CrNbO4 (chromium niobate) in C2/m, #12 by r²SCAN+U, with HSE06's ε∞ → εs 13.1 [observed: CrNbO4 (P42/mnm): static permittivity = 22 (ceramic, at 4 GHz)]
LiAlTiO4 in P4322, #95 by r²SCANh → εs 18.5
rhombohedral barium titanate by r²SCAN → εs 37.3 [observed: static permittivity = 500 (trigonal, 173 to 203 K, approximate, below 1e8 Hz)]
Li6Cd5SnSb4 in I-4 by r²SCAN+rVV10 → εs 23.1
Ba3Ti3O6(BO3)2 in P31m, #157 by r²SCANh → εs 26.5
ordered Hg0.5Cd0.5SiAs2 in I-4, #82 by HSEsol → εs 14.9
ordered Ba0.25Sr0.75MnO3 in R-3m, #166 by r²SCAN, with HSE06's ε∞ → εs 313.6
Pb2TiPoO6 in R3m, #160 by HSE06 → εs 40.5
LuScO3 (lutetium scandate) in P63cm, #185 by PBE0 → εs 15.3
La2B8O15 in P2/c, #13 by r²SCAN → εs 11.9
Ba3Al2TiO4(BO3)2F2 in Amm2, #38 by r²SCAN → εs 20.2
Lu4B6O15 in R3, #146 by r²SCAN → εs 7.3
β-copper(I) chloride by r²SCAN → εs 6.7 [observed: CuCl (F-43m): static permittivity = 7.9 (300 K)]
La2NiTiO6 in P21/m, #11 by r²SCAN+U, with HSE06's ε∞ → εs 36.7
SrTa2O6 (strontium metatantalate) in C2/m, #12 by HSE06 → εs 12.0 [observed: SrTa2O6 (phase not stated): static permittivity = 110]
Ca3Ti2O7 in Pnma, #62 by r²SCAN → εs 81.6 [observed: Ca3Ti2O7 (Cmc21): static permittivity = 46 (ceramic, microwave frequency)]
SrGa2As2O in R3m, #160 by r²SCANh → εs 12.2
Mg3Cd4SnTe8 in R3m, #160 by r²SCAN+rVV10 → εs 11.9
CeHf3Zr4O16 in I-4m2, #119 by r²SCAN → εs 54.1
YRuO4 in P21/c by r²SCAN, with HSE06's ε∞ → εs 31.1
YScO3 (yttrium scandate) in Pnma, #62 by r²SCAN → εs 26.3 [observed: YScO3 (amorphous): static permittivity = 17 (film)]
Zn8(NH2)8ClF7 in P1, #1 by r²SCAN → εs 4.7
Ca8Cr3RhV4O24 in P-1 by r²SCAN+U, with HSE06's ε∞ → εs 44.5
Pb3Bi2Te6 in C2/m, #12 by r²SCAN+rVV10 → εs 281.5